First-principles data

We ran HSE06 on monoclinic As4 Au2 La3(110) surface in #12 (t_film = 7.9 Å) (remark: doubtful: it includes the strain energy of another functional's geometry) and found that its surface energy is 0.80 J m⁻².
When the (010) surface of CsOsNO3 in Pnma (10.9 Å film) is calculated with HSE06, the surface energy is 0.10 J m⁻².
We ran HLE17 on orthorhombic Al2 As3 Ga1(110) surface in #36 (t_film = 12.0 Å) and found that its E_vac − E_VBM is 6.56 eV.
We ran SG4 on monoclinic Mg3 Ru2 Y4(110) surface in #10 (t_film = 10.2 Å) and found that its N(E) within ~0.2 eV of E_F is 0.799 states/eV per atom.
We ran LDA on Fe substituting for Al (site 2 of 2) in Al4Zr2C5 in R-3m (1 in 12) (remark: doubtful: it includes the strain energy of another functional's geometry) and found that its energy of substitution is 1.42 eV.
When W_V in tetragonal Al1 Cu1 V1 in #129 (site fraction 1/8) is calculated with r²SCAN, the N(E) within ~0.4 eV of E_F is 0.488 states/eV per atom.
We ran HSE06 on Ta_Zr in tetragonal La1 Si1 Zr1 in #129 (site fraction 1/8) and found that its N(E) within ~0.4 eV of E_F is 0.812 states/eV per atom.
We ran SCAN+rVV10 on neutral Se_Ta in a sheet of Se2 Ta1 (36-atom supercell, Se-rich conditions) (remark: doubtful: it includes the strain energy of another functional's geometry) and found that its formation energy is 0.49 eV.
When RbGaF3 in P-1 is calculated with r²SCAN, the cell length a is 4.590 Å, the lattice parameter b is 6.681 Å, the c-axis length is 6.708 Å, the crystallographic density D_x is 3.736 g/cm3, the ⟨d_NN⟩ is 2.025 Å and the minimum distance between any two atoms is 1.823 Å.
We ran HSE06 on cation-ordered orthorhombic ZnTiN2(010) surface (t_film = 13.0 Å) and found that its theoretical band gap E_g is 2.97 eV.
We ran rVV10 on Te_At in monoclinic At2 Pb1 in #12 (site fraction 1/24) and found that its energy of substitution is 1.49 eV.
We ran DD-r2SCANH on Al_Ge in tetragonal Ge1 O2 in #82 (site fraction 1/12) (remark: doubtful) and found that its theoretical maximum gap around the Fermi energy is 4.665 eV. Experiment gives undoped Ge1 O2 (rutile, P42/mnm) a band gap of 4.6 eV (single crystal, spectroscopic ellipsometry).